DFT results

Calculations on the (110) face of tetragonal GaLiO2 in I-42d, No. 122 (9.5 Å thick film) with vdW-DF3-opt2 yield a calculated bandgap of 2.7 eV. In experiments on bulk GaLiO2 (orthorhombic, Pna21), the band gap is 5.6 eV.

With DD-PBE0, we obtain for monoclinic Sr3SeTeS in C2/m, No. 12 a calculated bandgap of 3.0 eV.

With LDA, we obtain for the (100) face of monoclinic Zn2Ge3O8 in C2/m, No. 12 (4.8 Å thick film) a calculated bandgap of 2.8 eV.

With HISS, we obtain for the (11-20) surface of MgLa2MnO6 in R-3 (5.5 Å film) a calculated bandgap of 3.6 eV.

With HSE06, we obtain for a film with its surfaces parallel to the (010) planes of Rh2Ti (approximately 12 Å thick) a calculated bandgap of 0.0 eV.

Calculations on the (100) face of orthorhombic ordered AlP0.4As0.2Sb0.4 in Imm2, No. 44 (8.2 Å thick film) with MS2 yield a calculated bandgap of 1.4 eV.

Calculations on rhombohedral AlZr6N in R-3, No. 148 with N12 yield a calculated bandgap of 0.0 eV.

With HSE06, we obtain for the (001) face of monoclinic Ca3Sr2Ba4 in C2/m, No. 12 (9.9 Å thick film) a calculated bandgap of 0.0 eV.

With LDA, we obtain for a 2D sheet of monoclinic ordered Zr0.5Ti0.5I2 in Cm, No. 8 (2-layer-thick film) (remark: doubtful: the gap is so narrow that the bands may be crossed or inverted) a calculated bandgap of 0.1 eV.

With HSE06, we obtain for the (100) surface of TaGa2Al in I4/mmm (3.8 Å film) a calculated bandgap of 0.0 eV.

With PBEsol, we obtain for the (11-20) surface of HfCuZn in P-6m2 (6.4 Å film) a calculated bandgap of 0.0 eV.

Calculations on Ag4TeSe2S3 in C2/m with PBEsol yield a calculated bandgap of 0.0 eV.

With HSE06, we obtain for the (110) surface of Zr2VN2 in C2/m (4.1 Å film) a calculated bandgap of 0.0 eV.

Calculations on the (100) face of orthorhombic AlGaNAs in Pmn21, No. 31 (6.9 Å thick film) with r2SCAN+D4 yield a calculated bandgap of 1.7 eV.

With HSE06, we obtain for the (001) face of pyroxene-type GaBiO3 (9.9 Å thick film) a calculated bandgap of 2.9 eV.

Calculations on Cd4SnSe5 in I4/mmm with PBEsol yield a calculated bandgap of 0.0 eV.

Calculations on rhombohedral AuCs5AsP in R3m, No. 160 with PBEsol yield a calculated bandgap of 0.7 eV.

With HSE06, we obtain for KAuBr3 in C2/m a calculated bandgap of 1.2 eV.

Calculations on the (010) surface of MgHg2Se3 in Imm2 (12.9 Å film) with r2SCAN yield a calculated bandgap of 1.2 eV.

With PBEsol, we obtain for tetragonal Zn2Au3Cu3Y8 in I4/mmm, No. 139 a calculated bandgap of 0.0 eV.

Calculations on the (110) face of tetragonal Mn4TaHf3 in P4/mmm, No. 123 (8.7 Å thick film) with r2SCAN yield a calculated bandgap of 0.0 eV.

With OFR2, we obtain for the (10-11) face of rhombohedral Ni2Se3 in R-3c, No. 167 (10.0 Å thick film) a calculated bandgap of 0.0 eV.

Calculations on trigonal NiCo3Rh2 in P3m1, No. 156 with HSE06 yield a calculated bandgap of 0.0 eV.

With HSE06, we obtain for the (10-10) face of hexagonal Al3RuNb2 in P63/mmc, No. 194 (8.9 Å thick film) a calculated bandgap of 0.0 eV.

With HSE06, we obtain for a film with its surfaces parallel to the (010) planes of Zr2O (≈8 Å thick, Zr → Sn substitution at the outermost Zr sites) a calculated bandgap of 0.0 eV.

With HSE06, we obtain for the (110) face of tetragonal AlPt2Ti in P4/mmm, No. 123 (8.0 Å thick film) a calculated bandgap of 0.0 eV.

Calculations on β-CuCNS in R3m, No. 160 with r2SCAN (remark: doubtful: the k-points may have missed a band edge, or a crossing of bands) yield a calculated bandgap of 2.4 eV. In experiments on it, the band gap is 3.6 eV (beta, hexagonal (rhombohedral), powder, UV-visible absorption).

With HSEsol, we obtain for the (11-20) face of hexagonal Ga5Sr in P6/mmm, No. 191 (6.8 Å thick film) a calculated bandgap of 0.0 eV.

With HSE06, we obtain for the (110) surface of TiRuCoGe in F-43m (8.4 Å film) a calculated bandgap of 0.0 eV.

Calculations on the (110) surface of CsVCl6 in F-43m (14.2 Å film) with HISS yield a calculated bandgap of 2.5 eV.

With HSE06, we obtain for the (100) face of monoclinic NbZrLaN3 in P21/m, No. 11 (11.2 Å thick film) a calculated bandgap of 0.0 eV.

With r2SCAN, we obtain for the (100) face of tetragonal SnNi2Tb2 in P4/mbm, No. 127 (3.6 Å thick film) a calculated bandgap of 0.0 eV.